| compound | symmetry | case | functional | remark | result | experimental value |
|---|---|---|---|---|---|---|
| Sc-Ru-Al compound Sc₂RuAl | Fm-3m | - | r²SCAN, for the best-conducting or the mean polarisation | above a zero of ε1 at 0.95 eV that is too damped to count | lowest plasmon energy (best-conducting or mean polarization) 14.24 eV | - |
| Ta-Nb compound Ta₁₃Nb₂ | P4₂/mnm | - | r2SCAN | - | bulk modulus 200 GPa | - |
| B20 MnSi | P213 | - | PBEsol | - | volume 11.2 Å³/atom | volume = 11.82 Å³/atom (diffraction) |
| Os-Sn compound OsSn₂ | Cmce | - | r2SCAN | - | formation energy 0.21 eV/atom | - |
| NaPb₂LaSnSe₅ | Cm | - | Meep, on r²SCAN with the gap of HSE06 | - | wire-grid polarisation extinction ratio for 365 nm light 49.9 dB; optical transmission through the wire-grid polarizer (WGP) at 365 nm 60 % | - |
| lanthanum tantalum oxide LaTa₃O₆ | P6₃22 | - | r2SCAN | - | volume 13.6 Å³/atom | - |
| Ba-Ca-Ag compound BaCaAg₄ | P6/mmm | spin-orbit: if heavy | r2SCAN | - | phonon-limited resistivity at 300 K along the most conductive direction (r2SCAN, with any spin-orbit correction) 10.71 uOhm cm; resistivity anisotropy ρ_max/ρ_min (r2SCAN, with any spin-orbit correction) 3.03; r2SCAN Ziman electron-phonon resistivity at 77 K, SOC-corrected where applicable 3.08 uOhm cm; temperature coefficient of the phonon-limited resistivity at 300 K (r2SCAN, with any spin-orbit correction) 0.341 % per K; Drude relaxation time at 300 K (r2SCAN, with any spin-orbit correction) 19.5 fs; unscreened plasma frequency (r2SCAN, spin-orbit corrected where applicable) 4.27 eV | - |
| Cu2MgPtO4 | Cmmm | - | r²SCAN+U | - | volume 11.5 Å³/atom | - |
| Ga4GeSb2Se | I-42m | - | r²SCAN+rVV10 | - | theoretical density 5.38 g/cm³; ΔE vs. competing phases 26 meV atom⁻¹; cohesion energy 3.30 eV/atom | - |
| TlAgTe | Pnma | - | HSE06 | - | calculated min. direct gap 1.21 eV | - |
| sodium lutetium oxide NaLuO₂ | R-3m | - | r2SCAN | - | bulk modulus 98 GPa | - |
| Cd4Ge3SiAs8 | P-4 | - | r²SCAN+rVV10 | - | volume 24.6 Å³/atom | - |
| BaSr₆PbBe₄Ti₇O₂₆ | P1 | - | r2SCAN | - | formation energy -3.22 eV/atom | - |
| tin bismuth selenide SnBi₈Se | Imm2 | - | r²SCAN+rVV10 | - | theoretical density 9.10 g/cm³; ΔE vs. competing phases 47 meV atom⁻¹; cohesion energy 2.70 eV/atom; electronic density of states at the Fermi level N(EF) 0.08 per eV per atom | - |
| Ga-Al compound Ga₄Al₅ | R-3m | - | r2SCAN | - | magnetic moment 0.00 Bohr magnetons per atom | - |
| ZnGe₂F₆ | P-3 | (01-12) surface plane | r2SCAN | - | specific surface energy 0.08 J m⁻² | - |
| Ca3YAlGeTe2O14 | C2/m | start: r²SCAN, carriers: holes | G0W0 from r²SCAN, with spin-orbit coupling where it matters, averaged at 300 K, over all directions | - | average effective mass of holes in one-shot GW 1.88 mₑ | - |
| Li2TaIrTe4 | P-3m1 | no spin | r2SCAN | - | formation energy -0.54 eV/atom | - |
| palladium mercury arsenide PdHgAs | I4/mmm | - | PBEsol | - | magnetic moment 0.00 Bohr magnetons per atom | - |
| PtGe₂O₆ | P-31m | - | HSE06 | - | calculated bandgap energy 2.61 eV | - |
| CuGaGe2P4 | P-42m | - | r²SCAN+rVV10 | - | volume 19.2 Å³/atom | - |
| rhenium ruthenium boride Re₂RuB₆ | Cmcm | - | time-dependent r²SCAN | - | main EELS peak energy (TDDFT) 27.4 eV | - |
| Mg-Ta-Mo-Ga compound MgTa₉MoGa | P3c1 | (0001) surface plane | r2SCAN | - | specific surface energy 2.33 J m⁻² | - |
| ZnGa₂GeN₄ | Pmn2₁ | - | r2SCAN | - | lattice thermal conductivity along the most conductive direction at 300 K (BTE, r2SCAN) 97.24 W/m-K | - |
| 4H-GaSe | - | - | r²SCAN+rVV10 | - | magnetic moment 0.00 Bohr magnetons per atom | - |
| CoRhSi4 | I41/amd | spin-orbit: if heavy | isotropic Eliashberg theory in r²SCAN | - | isotropic Eliashberg Tc 2.6 K | - |
| ZnAlGeN₃ | C222 | - | HSE06 | - | calculated min. direct gap 3.38 eV; calculated Eg (with SOC) 3.38 eV | - |
| hafnium copper silicide HfCuSi | Pnma | (013) surface plane | r2SCAN | - | specific surface energy 2.07 J m⁻² | - |
| Hf₇SiO₁₆ | F-43m | - | r2SCAN | - | static dielectric constant 23.4 | - |
| Pd₆BH₃ | P31m | - | r2SCAN | - | shear modulus 31 GPa; modulus of elasticity in tension 86 GPa | - |
| PbGeTeSe | Pmn2₁ | - | HSE06 | - | calculated min. direct gap 1.08 eV | - |
| KNa3InGa3BiSb15 | Pm | (100) surface | r²SCAN+rVV10 | may be polar | specific surface energy 0.57 J m⁻² | - |